Computed values

- ordered InTe0.75S0.25 (Cmmm): GGA-PBE energy of formation -0.31 eV per atom
- GeZn2O4 (I-42m): GGA-PBEsol (remark: doubtful: it includes the strain energy of another functional's geometry) energy of formation -1.55 eV per atom
- HfVAlC (P-6m2), P3m1 order with 0% unlike pairs: vdW-DF-cx (remark: doubtful: it includes the strain energy of another functional's geometry) energy of formation -0.57 eV per atom
- ordered Ta0.5Nb0.5C (P-6m2): GGA-PBE energy of formation -0.48 eV per atom
- Ga3Al3Sb4As2 (Pmm2): GGA-PBEsol energy of formation -0.17 eV per atom
- MoPtNiAl3 (Amm2): GGA-PBEsol energy of formation -0.56 eV per atom
- YSc2Ga3N6 (Cm): r²SCAN (remark: doubtful: it includes the strain energy of another functional's geometry) energy of formation -1.11 eV per atom
- PbCdSeTe (R3m): vdW-DF energy of formation -0.49 eV per atom
- Ta3NbC4 (R-3m): LDA energy of formation -0.66 eV per atom
- MgCdCo2O4 (Pm): GGA-PBE (remark: not the ground state) energy of formation -1.21 eV per atom
- Hf3SnO8 (C2/c): LDA energy of formation -3.47 eV per atom
- VSeS (P-6m2): PBE+D3(BJ) energy of formation -0.83 eV per atom
- LiCrAsO4 (Pnma): PBE+U energy of formation -2.01 eV per atom
- TaSnSe4, two-dimensional crystal: GGA-PBEsol energy of formation -0.52 eV per atom
- AgSb2AlS5 (P3m1): rev-vdW-DF2 energy of formation -0.48 eV per atom
- InGa2AlAs4 (R3m): PBE+D3(BJ) (remark: doubtful: it includes the strain energy of another functional's geometry) energy of formation -0.27 eV per atom
- ordered Sn0.25Si0.25Ge0.5 (R3m): r2SCAN+rVV10 (remark: doubtful: it includes the strain energy of another functional's geometry) energy of formation 0.10 eV per atom
- ordered Sc0.5In0.5N (P4/mmm): GGA-PBE energy of formation -0.72 eV per atom
- MnCoNi2 (C2/m): SevenNet-l3i5 (machine-learned potential) energy of formation 0.01 eV per atom
- Mg2HgZnO4 (P4mm): WC (remark: doubtful: it includes the strain energy of another functional's geometry) energy of formation -1.92 eV per atom
- GeSnSbCl (Amm2): PET-OMAD-S (machine-learned potential) energy of formation -0.17 eV per atom
- Ti5Nb2N7 (C2/m), C2/m atomic arrangement with 33% mixed pairs: PET-OMat-S (machine-learned potential) energy of formation -1.54 eV per atom
- TiCoSi (Pnma): GGA-PBEsol energy of formation -0.88 eV per atom
- Sr2ZrRuO6 (I4/m): LAK (remark: doubtful: it includes the strain energy of another functional's geometry) energy of formation -2.91 eV per atom
- LuAP (R-3): GGA-PBE (remark: doubtful: it includes the strain energy of another functional's geometry) energy of formation -3.10 eV per atom
- MgHgS2 (P4/mmm): r²SCAN (remark: doubtful: it includes the strain energy of another functional's geometry) energy of formation -0.80 eV per atom
- ScB5N6 (P3m1): r2SCAN+D3(BJ)-ATM+SOC energy of formation -0.83 eV per atom
- ordered Zn0.5Cd0.5O (P4/mmm): LDA (remark: doubtful: it includes the strain energy of another functional's geometry) energy of formation -1.43 eV per atom
- PbGe3Se3Te (P4/mmm): GGA-PBEsol energy of formation -0.18 eV per atom
- ferroelectric LN (R3c), starting from the monoclinic Cc structure: GGA-PBEsol (remark: doubtful: it includes the strain energy of another functional's geometry) energy of formation -2.64 eV per atom [measured: formation enthalpy -1342 kJ/mol (rhombohedral, powder, 298 K, oxide melt solution calorimetry with thermochemical cycle)]
- ordered GaSe0.75S0.25 (P3m1): r2SCAN+D4 energy of formation -0.71 eV per atom
- GeBiSbS4 (I-4m2): GGA-PBE energy of formation -0.18 eV per atom